Calculated properties

At the DFT-PBEsol level, Co3 Ir3 Mo1 Ti1 (P-4m2) (biaxial ε_∥ = -1%, (001) plane) shows a lattice parameter a of 3.675 angstrom, a c of 7.470 angstrom, a ρ of 14.77 g/cm^3, an average nearest-neighbor distance of 2.590 angstrom, a min. Ir–1NN distance of 2.582 angstrom and a maximum first-shell Ir–neighbour separation r_max of 2.659 angstrom.

According to DFT-PBE, Hf1 N3 Nb1 Ta1 (Imm2) ([001] axis strained uniaxially by +1.2%) has a lattice parameter a of 3.115 angstrom, a unit-cell edge length b of 4.423 angstrom, a c of 9.755 angstrom, a ρ of 12.21 g/cm^3, an average nearest-neighbor distance of 2.197 angstrom and a min. N–1NN distance of 2.173 angstrom.

According to DFT-PBE, Al3 In1 O6 (R3) has a lattice parameter a of 5.005 angstrom, a c of 13.46 angstrom, a ρ of 4.976 g/cm^3, an average nearest-neighbor distance of 1.912 angstrom, a min. Al–1NN distance of 1.879 angstrom and a maximum first-shell Al–neighbour separation r_max of 2.035 angstrom.

At the DFT-PBEsol level, Cd1 Co1 O2 (P-4m2) shows a lattice parameter a of 3.346 angstrom, a c of 4.803 angstrom, a ρ of 6.280 g/cm^3, an average nearest-neighbor distance of 1.998 angstrom, a min. Cd–1NN distance of 2.211 angstrom and a maximum first-shell Cd–neighbour separation r_max of 2.211 angstrom.

According to DFT-r2SCAN, Cu6Sn5 (C2/c) (+3% biaxial strain in the (001) plane) has a lattice parameter a of 11.33 angstrom, a unit-cell edge length b of 7.500 angstrom, a c of 9.599 angstrom, a ρ of 8.040 g/cm^3, an average nearest-neighbor distance of 2.620 angstrom and a min. Cu–1NN distance of 2.568 angstrom. Measurements on Cu6Sn5 (C2/c) find a = 11.022, b = 7.282, c = 9.827 Å (on the paper's own axes). Measurements on unstrained Cu6Sn5 (phase not stated) find a density of 8.27 g/cm³.

At the DFT-PBEsol level, Al1 As1 In2 Sb2 (P3m1) (at p = 2 GPa) shows a lattice parameter a of 4.372 angstrom, a c of 10.69 angstrom, a ρ of 5.397 g/cm^3 and an average nearest-neighbor distance of 2.608 angstrom.

According to DFT-PBE, CeAgCuGe2 (I-4m2) (+1% biaxial strain in the (001) plane) has a lattice parameter a of 4.288 angstrom, a c of 10.60 angstrom, a ρ of 7.788 g/cm^3, an average nearest-neighbor distance of 2.670 angstrom, a min. Ge–1NN distance of 2.470 angstrom and a maximum first-shell Ge–neighbour separation r_max of 2.568 angstrom.

According to PBE+U, F9 Fe1 Mn2 Rb3 (P6_3/mmc) has a lattice parameter a of 6.164 angstrom and a c of 14.96 angstrom.

According to DFT-PBE, Al1 Ga2 In3 N6 (Cm) has a lattice parameter a of 12.43 angstrom, a unit-cell edge length b of 3.370 angstrom, a c of 8.067 angstrom, a ρ of 6.049 g/cm^3, an average nearest-neighbor distance of 2.012 angstrom and a conventional unit-cell parameter β of 104.9 degrees.

According to DFT-PBE, I1 Mn2 P1 (Cm) ([100] axis strained uniaxially by -3%) has a lattice parameter a of 6.484 angstrom, a unit-cell edge length b of 3.859 angstrom, a c of 6.730 angstrom, a ρ of 5.568 g/cm^3, an average nearest-neighbor distance of 2.548 angstrom and a min. I–1NN distance of 3.014 angstrom.

According to DFT-r2SCAN, ZrTi4N5 (I4/m) has a lattice parameter a of 6.826 angstrom, a c of 4.337 angstrom, a ρ of 5.797 g/cm^3 and an average nearest-neighbor distance of 2.099 angstrom.

At the DFT (LDA) level, In2Al3As5 (R3m) shows a lattice parameter a of 4.095 angstrom, a c of 50.23 angstrom, a ρ of 4.680 g/cm^3, an average nearest-neighbor distance of 2.479 angstrom, a min. Al–1NN distance of 2.427 angstrom and a maximum first-shell Al–neighbour separation r_max of 2.484 angstrom.

At the DFT-PBE level, Pd2 Si1 (P6_3/mmc) (at p = 3 GPa) shows a lattice parameter a of 4.179 angstrom, a c of 5.625 angstrom, a ρ of 9.406 g/cm^3, an average nearest-neighbor distance of 2.539 angstrom and a mean radius of the first coordination shell around the palladium site of 2.750 angstrom. As measured, Pd2 Si1 (Fe2P type, P-62m) at ambient pressure has a density of 9.589 g/cm³ (X-ray density).

At the DFT-PBEsol level, a free-standing 2D crystal of Nb2 Se1 Te3 (uniaxial strain ε_xx = +1.6%, x ∥ shortest lattice vector) shows a lattice parameter a of 3.598 angstrom, a unit-cell edge length b of 6.184 angstrom, an average nearest-neighbor distance of 2.669 angstrom, a thickness t measured between outermost atomic centres of 3.740 angstrom, a min. Se–1NN distance of 2.555 angstrom and a maximum first-shell Se–neighbour separation r_max of 2.566 angstrom.

According to DFT-PBEsol, NiAs-type MoN has a lattice parameter a of 2.826 angstrom, a c of 5.640 angstrom, a ρ of 9.358 g/cm^3, an average nearest-neighbor distance of 2.157 angstrom, a min. N–1NN distance of 2.157 angstrom and a maximum first-shell N–neighbour separation r_max of 2.157 angstrom. Experiment gives MoN (phase not stated) a density of 9180 kg/m³.

According to DFT-r2SCAN, Al1 As2 In2 Sb1 (Imm2) ([001] axis strained uniaxially by +1.2%) has a lattice parameter a of 4.295 angstrom, a unit-cell edge length b of 4.326 angstrom, a c of 18.59 angstrom, a ρ of 5.079 g/cm^3, an average nearest-neighbor distance of 2.609 angstrom and a min. Al–1NN distance of 2.523 angstrom.

At the DFT-PBEsol level, a free-standing 2D crystal of Al1 B3 N2 P2 shows a lattice parameter a of 3.047 angstrom, a unit-cell edge length b of 5.227 angstrom, an average nearest-neighbor distance of 1.614 angstrom, a thickness t measured between outermost atomic centres of 3.396 angstrom, a min. B–1NN distance of 1.392 angstrom and a maximum first-shell B–neighbour separation r_max of 1.696 angstrom.

At the DFT (LDA) level, Al2PAs (P3m1) (+1% biaxial strain in the (0001) plane) shows a lattice parameter a of 3.950 angstrom, a c of 19.05 angstrom, a ρ of 3.094 g/cm^3, an average nearest-neighbor distance of 2.386 angstrom, a min. Al–1NN distance of 2.355 angstrom and a maximum first-shell Al–neighbour separation r_max of 2.436 angstrom.

According to DFT-PBEsol, Co1 Mn1 Ni2 (Pmmm) ([001] axis strained uniaxially by -0.5%) has a lattice parameter a of 2.461 angstrom, a unit-cell edge length b of 3.514 angstrom, a c of 4.916 angstrom, a ρ of 9.033 g/cm^3, an average nearest-neighbor distance of 2.433 angstrom and a min. Co–1NN distance of 2.458 angstrom.

At the DFT-r2SCAN level, Sn3SiGe4 (R3) shows a lattice parameter a of 10.29 angstrom, a c of 6.443 angstrom, a ρ of 5.692 g/cm^3, an average nearest-neighbor distance of 2.533 angstrom, a min. Si–1NN distance of 2.382 angstrom and a maximum first-shell Si–neighbour separation r_max of 2.576 angstrom.

According to PBE+D3(BJ), S4 Se4 Ta1 W3 (P3m1) has a lattice parameter a of 3.252 angstrom, a c of 24.84 angstrom, a ρ of 8.589 g/cm^3 and an average nearest-neighbor distance of 2.476 angstrom.

According to DFT-PBE, Mg2 O6 Si1 Sn1 (R3) ([0001] axis strained uniaxially by +2.4%) has a lattice parameter a of 5.070 angstrom, a c of 14.11 angstrom, a ρ of 4.622 g/cm^3, an average nearest-neighbor distance of 1.904 angstrom, a min. Sn–1NN distance of 2.044 angstrom and a maximum first-shell Sn–neighbour separation r_max of 2.133 angstrom.

According to PBE+U, β-VSO5 (Pnma) has a lattice parameter a of 7.251 angstrom, a unit-cell edge length b of 6.395 angstrom and a c of 7.471 angstrom. Measurements on it find a = 7.376, b = 6.269, c = 7.082 Å (292 K, diffraction, on the paper's own axes).

At the DFT-PBE level, YSc2N3 (Immm) (at 8 GPa) shows a lattice parameter a of 3.239 angstrom, a unit-cell edge length b of 4.612 angstrom, a c of 9.742 angstrom, a ρ of 5.039 g/cm^3, an average nearest-neighbor distance of 2.250 angstrom and a min. Y–1NN distance of 2.306 angstrom.

At the DFT-PBEsol level, Co4 Mo1 Nb1 (F-43m) shows a lattice parameter a of 6.581 angstrom, a ρ of 9.894 g/cm^3, an average nearest-neighbor distance of 2.458 angstrom, a min. Nb–1NN distance of 2.729 angstrom and a maximum first-shell Nb–neighbour separation r_max of 2.850 angstrom.

According to DFT-PBEsol, arsenopyrite-type CoSb2 ([100] axis strained uniaxially by +2.4%) has a lattice parameter a of 6.593 angstrom, a unit-cell edge length b of 6.298 angstrom, a c of 6.497 angstrom, a ρ of 8.471 g/cm^3, an average nearest-neighbor distance of 2.508 angstrom and a min. Co–1NN distance of 2.483 angstrom. Measurements on CoSb2 (P21/c) find a = 6.508, b = 6.388, c = 6.543 Å (powder, on the paper's own axes). Measurements on unstrained CoSb2 (arsenopyrite, P21/c) find a density of 8.37 g/cm³ (298 K).

According to DFT-PBEsol, As1 Ga6 P2 Sb3 (Pm) has a lattice parameter a of 7.120 angstrom, a unit-cell edge length b of 4.114 angstrom, a c of 10.07 angstrom, a ρ of 5.180 g/cm^3, an average nearest-neighbor distance of 2.463 angstrom and a conventional unit-cell parameter β of 90.03 degrees.

According to DFT-r2SCAN, Cd1 Cu1 In1 O3 (P3m1) has a lattice parameter a of 3.304 angstrom, a c of 7.830 angstrom, a ρ of 7.598 g/cm^3 and an average nearest-neighbor distance of 2.202 angstrom.

At the DFT-PBE level, Mo1 O6 W1 (Pmm2) (at p = 10 GPa) shows a lattice parameter a of 3.745 angstrom, a unit-cell edge length b of 7.441 angstrom, a c of 3.883 angstrom, a ρ of 5.768 g/cm^3, an average nearest-neighbor distance of 1.814 angstrom and a min. W–1NN distance of 1.772 angstrom.

At the DFT-PBEsol level, As1 Ga1 In1 Sb1 (Pmm2) shows a lattice parameter a of 4.286 angstrom, a unit-cell edge length b of 4.330 angstrom, a c of 6.120 angstrom, a ρ of 5.573 g/cm^3, an average nearest-neighbor distance of 2.582 angstrom and a min. In–1NN distance of 2.646 angstrom.

According to DFT-PBE, Ge1 O4 Ti1 (I4_1md) has a lattice parameter a of 6.437 angstrom, a c of 5.938 angstrom, a ρ of 4.981 g/cm^3 and an average nearest-neighbor distance of 1.918 angstrom.

According to DFT-PBEsol, Cd2 Hg1 S2 Te1 (P3m1) has a lattice parameter a of 4.272 angstrom, a c of 10.53 angstrom, a ρ of 6.157 g/cm^3 and an average nearest-neighbor distance of 2.575 angstrom.